| Compound | Symmetry | Case | Method | Remark | Result | measured |
|---|---|---|---|---|---|---|
| MgHg$_2$S$_3$ | Cm, No. 8 | Cm ordered phase | PBEsol | - | effective mass of electrons 0.06 m0 | - |
| CsCu$_2$P | I4$_1$/amd, No. 141 | under 2 GPa pressure | HSE06 | - | unit cell dimension a 7.626 Å; length of lattice vector c 8.087 Å; crystal density 4.109 g/cm³; average nearest-neighbour interatomic distance 2.514 Å; min. Cu–1NN distance 2.158 Å; largest Cu–ligand distance in the first coordination shell 2.158 Å | - |
| WPd$_3$ | Pm-3n, No. 223 | - | PBEsol | - | Poisson's ratio from the Hill-averaged bulk and shear moduli 0.376; longitudinal wave speed c$_L$ in a polycrystal 4.939 km s⁻¹; polycrystalline transverse sound velocity 2.205 km s⁻¹; Debye temperature (elastic) 301.2 K | - |
| ZnAl2Te4 | P-42m | - | SCAN0 | - | mean atomic volume 30.2 Å^3/atom | - |
| PuCo$_3$ | R-3m, No. 166 | biaxial ε$_∥$ = +1.5%, (0001) plane | LDA | doubtful | density of states within about 0.4 eV of the Fermi energy 2.098 states/eV per atom; spin polarization near E$_F$ 69.22 %; largest local magnetic moment (spin contribution) 4.514 Bohr magnetons | - |
| RhNi6Au | P4/mmm | - | PBEsol | - | E$_f$ 0.05 eV/atom | - |
| Ir5Al6 | Immm | - | AM05 | - | density of states within about 0.4 eV of the Fermi energy 0.259 states/eV per atom | - |
| Ca$_4$ZnO$_5$ | I4, No. 79 | biaxial ε$_∥$ = +1%, (001) plane | PBEsol | - | strain energy 1.811 meV per atom; average in-plane stress (σ$_{xx}$ + σ$_{yy}$)/2 (tensile > 0) 2.466 GPa | - |
| Na$_2$AuBi$_3$ZrS$_8$ | C2/m, No. 12 | at the lattice parameters of Na$_2$AgBi$_3$ZrS$_8$ | HSE06 | - | computed bandgap energy 0.76 eV | - |
| Mn$_4$SnSe$_8$ | R-3m, No. 166 | ISPIN = 1 | LDA | doubtful: it includes the strain energy of another functional's geometry | total energy relative to the ferromagnetically initialized calculation 417.4 meV per Mn atom | - |
| Ga$_3$Al$_5$PAs$_7$ | R3m, No. 160 | under 4.5 GPa pressure | PBEsol | - | harmonic mean of the directional hole effective masses 0.238 m0 | - |
| ZnInAsSe | R3m, No. 160 | biaxial ε$_∥$ = +1.5%, (0001) plane | HSE06 | - | mean atomic volume 26.5 Å^3/atom | - |
| MgCo$_6$GaC$_2$ | Fm-3m, No. 225 | ISPIN = 1 | WC | doubtful: it includes the strain energy of another functional's geometry | ΔE vs. the FM-initialized calculation 1.06 meV per Co atom | - |
| Föppl-structure LiO | - | biaxial ε$_∥$ = -4.5%, (10-10) plane | ωB97X | - | mean atomic volume 7.7 Å^3/atom | unstrained LiO (P63/mmc): volume 8.37 Å³/atom (diffraction) |
| GaAl$_6$NAs$_6$ | Cm, No. 8 | at the lattice parameters of GaAl$_6$NP$_6$ | HSE06 | - | computed minimum direct energy gap 1.162 eV | - |
| ScGeBiTe4 | - | sheet | HSEsol | doubtful | E$_{vac}$ − E$_{VBM}$ 6.21 eV | - |
| Nb$_3$VS$_8$ | P-6m2, No. 187 | - | r2SCAN+rVV10 | - | density of states within about 0.4 eV of the Fermi energy 0.384 states/eV per atom; spin polarization near E$_F$ -34.24 %; largest local magnetic moment (spin contribution) 1.077 Bohr magnetons | - |
| Nb$_5$Ag$_2$ | I4/mmm, No. 139 | biaxial ε$_∥$ = -1.2%, (110) plane | PBEsol | - | mean atomic volume 17.1 Å^3/atom | - |
| Bi$_4$As$_3$Se | Pm, No. 6 | - | PBEsol+D3(BJ) | - | density of states within about 0.2 eV of the Fermi energy 0.394 states/eV per atom | - |
| InNbP$_2$O$_8$ | C2/m, No. 12 | under 3 GPa pressure | r2SCAN | - | index of refraction at 193 nm 1.741; extinction coefficient κ (λ = 193 nm) 0.945 | - |
| Sc$_3$CoIn$_2$ | P4/mmm, No. 123 | - | MACE-MPA-0 (machine-learned potential) | - | bulk modulus K 75 GPa | - |
| MgNa$_2$SnS$_4$ | P-42m, No. 111 | - | evGW@r2SCAN | - | computed bandgap energy 4.16 eV | - |
| Zn$_2$Hg$_2$SSe$_3$ | P3m1, No. 156 | biaxial ε$_∥$ = +2.4%, (0001) plane | GAM | - | strain energy 6.950 meV per atom; average in-plane stress (σ$_{xx}$ + σ$_{yy}$)/2 (tensile > 0) 1.739 GPa | - |
| MgZrCoIn | P4$_2$22, No. 93 | - | PBEsol | - | mean atomic volume 17.6 Å^3/atom | - |
| YCd4 | Pmma | - | PBEsol | - | E$_f$ -0.23 eV/atom | - |
| ordered Sn$_{0.75}$Ge$_{0.25}$O$_2$ | Pmmm, No. 47 | biaxial ε$_∥$ = +1%, (010) plane | rigid-ion Morse (force field) | - | mean atomic volume 11.5 Å^3/atom | - |
| B$_6$As$_5$Sb | Cm, No. 8 | biaxial ε$_∥$ = -2%, (001) plane | r2SCAN | - | effective mass of electrons 0.29 m0 | - |
| ZnTe | R-3m, No. 166 | - | rev-vdW-DF2 | - | second-order elastic constant C$_{13}$ 8.33 GPa; second-order elastic constant C$_{33}$ 26.82 GPa; second-order elastic constant C$_{44}$ 8.01 GPa; Poisson's ratio from the Hill-averaged bulk and shear moduli 0.250 | ZnTe (F-43m): Poisson's ratio 0.3 |
| Ba$_2$GaSnAs | P2$_1$/m, No. 11 | - | MACE-MPA-0 (machine-learned potential) | - | G$_{Hill}$ 12.28 GPa; Young's modulus E in the Hill approximation 31.19 GPa; Poisson's ratio from the Hill-averaged bulk and shear moduli 0.270; longitudinal wave speed c$_L$ in a polycrystal 2.806 km s⁻¹; polycrystalline transverse sound velocity 1.576 km s⁻¹; Debye temperature (elastic) 157.9 K | - |
| La$_4$Ru$_4$AlGa | C2, No. 5 | biaxial ε$_∥$ = -2.4%, (100) plane | HSE06 | - | computed bandgap energy 0.00 eV | - |
| ZnCdTe2 | P-4m2 | +3% uniaxial strain along [110] | HSE06 | - | computed minimum direct energy gap 1.675 eV | - |
| CdZn4SSe4 | I-4m2 | - | PBEsol | - | effective mass of electrons 0.09 m0 | - |